* Hf4NiP (P4/mcc): PET-OMat-S (machine-learned potential) E_f -0.63 eV/atom
* CSi4(1 1 0) surface (C2/m, #12), 7.1-Å-thick slab: LDA (remark: doubtful) mean density of states in a window of roughly ±0.2 eV centred on EF 0.177 states/eV per atom
* Mo3GeSi5 (Fmm2), neutral Mo vacancy (next to 1 Ge and 9 Si), 27-atom cell: LDA (remark: doubtful: the average over energy may be far from the value at the Fermi level itself, and can even change the other way) mean density of states in a window of roughly ±0.4 eV centred on EF 0.158 states/eV per atom
* CsRbGa2S4 (C2, #5): PBE lattice constant a 7.755 Å, b-axis length 12.02 Å, unit-cell edge length c 5.995 Å
* Cd2HgSeTe2 (P3m1, #156): PET-OMAD-S (machine-learned potential) compression modulus 43 GPa
* Pb2SSe (R-3m, #166): PBE calculated Eg (direct) 0.462 eV; vs measured: PbS0.5Se0.5 (alloy, Fm-3m): band gap = 0.33 eV (300 K)
* Nb2CN (R-3m), (11-20) surface, 9.4 Å film: PBE mean density of states in a window of roughly ±0.2 eV centred on EF 0.475 states/eV per atom
* Ga3AlSb4 (Pm, #6), In atom occupying an Al lattice site (site 1 of 2), 1-in-4 replacement: PBE lattice constant a 10.51 Å, b-axis length 4.404 Å, unit-cell edge length c 10.50 Å, average bond length at the dopant site (4 nearest neighbors) 2.822 Å, change in cell volume per atom 1.258 %
* TaVN2 (P-6m2): PBE (remark: doubtful) mean density of states in a window of roughly ±0.2 eV centred on EF 0.087 states/eV per atom
* MgO (F-43m, #216): PET-MAD-S 1.6 (machine-learned potential) cell volume per atom 11.9 Å^3/atom; vs measured: MgO (Fm-3m): volume = 9.28 Å³/atom (77 K, diffraction)
* Mo4S7Se (Cm, #8): PET-OMat-S+D3(BJ) (machine-learned potential) VRH shear modulus G 35.48 GPa, Young's modulus (Voigt–Reuss–Hill average) 88.05 GPa
* PbGa2GeTe2 (C2/m, #12): r2SCAN+D3(BJ) mean interlayer spacing ⟨d⟩ 11.89 Å
* Ta2NbN3 (P-6, #174): PET-OMAD-S (machine-learned potential) cell volume per atom 11.3 Å^3/atom
* breithauptite (NiSb) (P63/mmc), (10-10) surface, 10.2 Å film: PBEsol surface energy γ 1.02 J/m²
* CdHgSSe(11-20) surface (R3m, #160), 6.4-Å-thick slab: PBE+D3 calculated Eg (direct) 1.317 eV
* AlH3 (Pnnm, #58), neutral missing Al atom (site 1 of 2), 48-atom simulation cell: PBE (remark: doubtful: the result may have an error that comes from the set-up or the analysis) mean radial displacement of the defect's first coordination shell (positive outward) -0.619 Å
* Si5GeC2 (I-42m, #121): PET-OMAD-S (machine-learned potential) cell volume per atom 14.8 Å^3/atom
* CoNiSi4 (R-3m, #166), Ge atom occupying a Si lattice site (10-fold site), 1-in-16 replacement: rSCAN mean density of states in a window of roughly ±0.4 eV centred on EF 0.177 states/eV per atom
* PtCu5 (Cmmm, #65), neutral antisite Pt on the Cu sublattice (site 3 of 3), 36-atom simulation cell: r2SCAN mean radial displacement of the defect's first coordination shell (positive outward) 0.040 Å, largest displacement of a host atom 0.077 Å
* NaLiNb2O6 (R3, #146), neutral missing Li atom, 40-atom simulation cell: PBEsol total spin magnetic moment of the cell 0.969 Bohr magnetons, maximum local spin moment 0.070 Bohr magnetons
* Au2Cu (P-3m1, #164), neutral missing Au atom, 27-atom simulation cell: PBE mean radial displacement of the defect's first coordination shell (positive outward) -0.060 Å, largest displacement of a host atom 0.102 Å
* CaAl2Si2, (11-20) surface slab, ~8 Å thick: optB88-vdW electron affinity χ 3.70 eV
* Pb3Hf2TiO9 (Cm, #8): r2SCAN (remark: doubtful: it includes the strain energy of another functional's geometry) E_f -2.67 eV/atom
* HfZrNbN3(11-20) surface (P3m1, #156), 4.8-Å-thick slab: PBE mean density of states in a window of roughly ±0.2 eV centred on EF 0.497 states/eV per atom
* LiBaBi (P-62m), (10-10) surface, 7.3 Å film: HSE06@PBE electron affinity χ 2.19 eV
* InGa2AlO6 (Cm, #8), neutral antisite Al on the Ga sublattice (4-fold site), 30-atom simulation cell: LDA calculated width of the largest electronic gap close to EF 1.612 eV, calculated energy gap between occupied and unoccupied states 1.612 eV
* PbZrS2F2, neutral Zr-on-Pb antisite in a sheet, 24-atom cell: PBE total spin magnetic moment of the cell 2 Bohr magnetons, maximum local spin moment 0.753 Bohr magnetons
* SiGe (Pnma), Sb substituting for Ge, 1 in 16: PBEsol (remark: doubtful: it includes the strain energy of another functional's geometry) substitution energy E_sub 0.87 eV
* ScSbSe2Te (R3m, #160): PBE+D3(BJ) cell volume per atom 26.2 Å^3/atom
* La4ZrSi2O12 (R-3): PBEsol cell volume per atom 11.6 Å^3/atom
* V2W3 (C2/m), (110) surface, 4.1 Å film: PET-OMat-S (machine-learned potential) surface energy γ 3.04 J/m²
* ZrN, (10-10) surface slab, about 8 Å thick, with arsenic in place of the outermost nitrogen: PBE mean density of states in a window of roughly ±0.2 eV centred on EF 0.470 states/eV per atom